Calculated properties

When trigonal Lu₂O₃ (lutetium oxide) (P-3m1, #164) (at 8 GPa) is calculated with HSE06+BSE, the refractive index at 589 nm with excitons is 2.200. When Lu2O3 (Ia-3) at ambient pressure is measured, the refractive index is 1.9349 (single crystal, at 589.3 nm, small-prism refractometry). When cubic FrCdCl₃ (francium cadmium chloride) (Pm-3m, #221) (+1.5% shear strain between [110] and [001]) is calculated with HSE06+BSE, the refractive index at 589 nm with excitons is 2.022.